Computed values

- IrCoNiSi6 (space group I4mm), -1.5% biaxial strain in the (001) plane: PBE lattice constant a 3.811 Å, lattice constant c 17.15 Å, density 6.378 g/cm³, mean distance to the nearest neighbour 2.348 Å, shortest distance from Co to its first shell of neighbours 2.310 Å, longest distance from Co to its first shell of neighbours 2.344 Å
- VMoN2 (space group P-3m1), (0001) plane strained biaxially by -1.2%: PBEsol lattice constant a 2.749 Å, lattice constant c 5.474 Å, density 8.107 g/cm³, mean distance to the nearest neighbour 2.070 Å, shortest distance from N to its first shell of neighbours 2.044 Å, longest distance from N to its first shell of neighbours 2.149 Å
- Rb2SbBr6 (space group Fm-3m): PBEsol lattice constant a 10.62 Å, density 4.287 g/cm³, mean distance to the nearest neighbour 2.917 Å, shortest distance from Sb to its first shell of neighbours 2.678 Å, longest distance from Sb to its first shell of neighbours 2.678 Å [observed: a = 10.67 Å (K2PtCl6 type)]
- Mn2CuAuIn8 (space group P422), uniaxially strained by -1% along [110]: PBE lattice constant a 6.745 Å, lattice constant c 5.616 Å, density 8.376 g/cm³, mean distance to the nearest neighbour 2.823 Å, shortest distance from Mn to its first shell of neighbours 2.808 Å, longest distance from Mn to its first shell of neighbours 2.925 Å
- CdZnW2O8 (space group P2), at 10 GPa: PBEsol lattice constant a 4.744 Å, lattice constant b 5.687 Å, lattice constant c 4.933 Å, density 8.403 g/cm³, mean distance to the nearest neighbour 1.877 Å, shortest distance from Zn to its first shell of neighbours 2.012 Å
- Sn7Si5 (space group P3m1), -3% biaxial strain in the (0001) plane: PBE lattice constant a 4.218 Å, lattice constant c 21.94 Å, density 4.772 g/cm³, mean distance to the nearest neighbour 2.584 Å, shortest distance from Si to its first shell of neighbours 2.367 Å, longest distance from Si to its first shell of neighbours 2.631 Å
- Y2FeCo3B4 (space group C222): PBEsol lattice constant a 5.016 Å, lattice constant b 9.182 Å, lattice constant c 5.016 Å, density 6.522 g/cm³, mean distance to the nearest neighbour 2.152 Å, shortest distance from B to its first shell of neighbours 1.965 Å
- GeSi4C (space group P3m1): r²SCAN lattice constant a 3.627 Å, lattice constant c 9.065 Å, density 3.168 g/cm³, mean distance to the nearest neighbour 2.174 Å
- WGeSi (space group Cm): PBE lattice constant a 12.75 Å, lattice constant b 3.288 Å, lattice constant c 8.074 Å, density 10.81 g/cm³, mean distance to the nearest neighbour 2.628 Å, β of the conventional cell 129.3 °
- TiTaRu2 (space group P4/mmm), uniaxially strained by +1% along [001]: PBEsol lattice constant a 3.061 Å, lattice constant c 6.317 Å, density 12.09 g/cm³, mean distance to the nearest neighbour 2.661 Å, shortest distance from Ti to its first shell of neighbours 2.642 Å, longest distance from Ti to its first shell of neighbours 2.642 Å
- Ni6CrO8 (space group R-3m): PBE+U lattice constant a 5.954 Å, lattice constant c 14.54 Å
- ScNbCS (space group R3m), uniaxially strained by -2.4% along [0001]: r²SCAN lattice constant a 3.366 Å, lattice constant c 17.37 Å, density 5.317 g/cm³, mean distance to the nearest neighbour 2.330 Å, shortest distance from S to its first shell of neighbours 2.580 Å, longest distance from S to its first shell of neighbours 2.649 Å
- KHg (space group P-1): PBEsol lattice constant a 6.555 Å, lattice constant b 6.689 Å, lattice constant c 6.988 Å, density 5.554 g/cm³, mean distance to the nearest neighbour 3.241 Å, shortest distance from K to its first shell of neighbours 3.476 Å [observed: a = 6.59, b = 6.76, c = 7.06 Å (X-ray diffraction, on the paper's own axes), density = 5.47 g/cm³ (KHg type, triclinic)]
- YScInN3 (space group P3m1), -1% uniaxial strain along [0001]: PBEsol lattice constant a 3.329 Å, lattice constant c 7.870 Å, density 6.390 g/cm³, mean distance to the nearest neighbour 2.303 Å, shortest distance from Sc to its first shell of neighbours 2.249 Å, longest distance from Sc to its first shell of neighbours 2.314 Å
- Cd2SSe (space group R3m), +0.5% biaxial strain in the (0001) plane: PBEsol lattice constant a 4.233 Å, lattice constant c 20.58 Å, density 5.238 g/cm³, mean distance to the nearest neighbour 2.557 Å, shortest distance from S to its first shell of neighbours 2.526 Å, longest distance from S to its first shell of neighbours 2.559 Å
- Mg3B2MnO8 (space group Pmc21): PBE+U lattice constant a 3.079 Å, lattice constant b 9.459 Å, lattice constant c 9.350 Å
- Sr2HfZrO6 (space group P4/mmm), under 10 GPa pressure: PBEsol lattice constant a 5.719 Å, lattice constant c 4.043 Å, density 6.794 g/cm³, mean distance to the nearest neighbour 2.185 Å, shortest distance from Hf to its first shell of neighbours 2.013 Å, longest distance from Hf to its first shell of neighbours 2.022 Å
- SnGeSi2O8 (space group Immm), under 9 GPa pressure: PBEsol lattice constant a 5.710 Å, lattice constant b 6.077 Å, lattice constant c 6.222 Å, density 5.776 g/cm³, mean distance to the nearest neighbour 1.806 Å, shortest distance from O to its first shell of neighbours 1.758 Å
- iron(III) niobate (space group Cmmm): PBEsol lattice constant a 6.501 Å, lattice constant b 6.639 Å, lattice constant c 3.037 Å, density 5.391 g/cm³, mean distance to the nearest neighbour 1.980 Å
- SnSi4C (space group P3m1), -0.8% biaxial strain in the (0001) plane: r²SCAN lattice constant a 3.692 Å, lattice constant c 9.424 Å, density 3.628 g/cm³, mean distance to the nearest neighbour 2.184 Å, shortest distance from Si to its first shell of neighbours 1.909 Å, longest distance from Si to its first shell of neighbours 2.564 Å
- ZnBi2O6 (space group P42/mnm), +2% biaxial strain in the (001) plane: PBE lattice constant a 5.038 Å, lattice constant c 9.789 Å, density 7.744 g/cm³, mean distance to the nearest neighbour 2.126 Å, shortest distance from O to its first shell of neighbours 2.111 Å, longest distance from O to its first shell of neighbours 2.194 Å [observed: unstrained ZnBi2O6 (trirutile, P42/mnm): a = 4.841, c = 9.751 Å (X-ray diffraction)]
- ordered Cd0.5Zn0.5O (space group Cm), (001) plane strained biaxially by +0.75%: PBE lattice constant a 12.74 Å, lattice constant b 3.470 Å, lattice constant c 8.223 Å, density 5.936 g/cm³, mean distance to the nearest neighbour 2.075 Å, shortest distance from O to its first shell of neighbours 2.006 Å
- ordered MnSe0.5Te0.5 (space group P2/m): r²SCAN lattice constant a 3.993 Å, lattice constant b 3.994 Å, lattice constant c 5.634 Å, density 5.848 g/cm³, mean distance to the nearest neighbour 2.817 Å, β of the conventional cell 90.03 °
- Li2CuAlAs2 (space group R3m), at 2.5 GPa: PBEsol lattice constant a 4.071 Å, lattice constant c 20.04 Å, density 4.404 g/cm³, mean distance to the nearest neighbour 2.414 Å, shortest distance from Li to its first shell of neighbours 2.330 Å, longest distance from Li to its first shell of neighbours 2.947 Å
- Ni3Cu2Al5 (space group P4/mmm): PBE lattice constant a 2.907 Å, lattice constant c 14.88 Å, density 5.784 g/cm³, mean distance to the nearest neighbour 2.516 Å, shortest distance from Cu to its first shell of neighbours 2.587 Å, longest distance from Cu to its first shell of neighbours 2.998 Å
- Lu3Mn2CoSn6 (space group Cmmm): PBE lattice constant a 5.867 Å, lattice constant b 19.50 Å, lattice constant c 8.863 Å
- NiAs-type MoN (space group P63/mmc): PBE lattice constant a 2.858 Å, lattice constant c 5.696 Å, density 9.062 g/cm³, mean distance to the nearest neighbour 2.180 Å, shortest distance from Mo to its first shell of neighbours 2.180 Å, longest distance from Mo to its first shell of neighbours 2.180 Å [observed: MoN (hexagonal): density = 9.2 g/cm³ (298 K)]
- SnGeSi10 (space group Cm), -3% biaxial strain in the (100) plane: r²SCAN lattice constant a 6.852 Å, lattice constant b 11.41 Å, lattice constant c 6.590 Å, density 3.212 g/cm³, mean distance to the nearest neighbour 2.328 Å, shortest distance from Sn to its first shell of neighbours 2.503 Å
- VPt2Se4Te2 (space group C2/m), uniaxially strained by +1.6% along [010]: PBE+D3(BJ) lattice constant a 6.597 Å, lattice constant b 11.37 Å, lattice constant c 5.213 Å, density 8.611 g/cm³, mean distance to the nearest neighbour 2.556 Å, shortest distance from Se to its first shell of neighbours 2.521 Å
- In2GeSiO7 (space group Cm): PBE lattice constant a 6.721 Å, lattice constant b 8.863 Å, lattice constant c 4.889 Å, density 5.168 g/cm³, mean distance to the nearest neighbour 1.775 Å, β of the conventional cell 102.5 °
- ZnAl2CSi (space group P3m1), at 3 GPa: r²SCAN lattice constant a 3.724 Å, lattice constant c 6.578 Å, density 3.351 g/cm³, mean distance to the nearest neighbour 2.085 Å, mean distance from the Zn site to its 3 nearest neighbours 2.210 Å
- hexagonal lithium iodide, (0001) plane strained biaxially by -0.75%: PBEsol lattice constant a 4.462 Å, lattice constant c 7.321 Å, density 3.522 g/cm³, mean distance to the nearest neighbour 2.734 Å, shortest distance from I to its first shell of neighbours 2.734 Å, longest distance from I to its first shell of neighbours 2.744 Å [observed: LiI (P63mc): a = 4.514, c = 7.311 Å (film, X-ray diffraction); unstrained LiI (B1, Fm-3m): density = 4.06 g/cm³]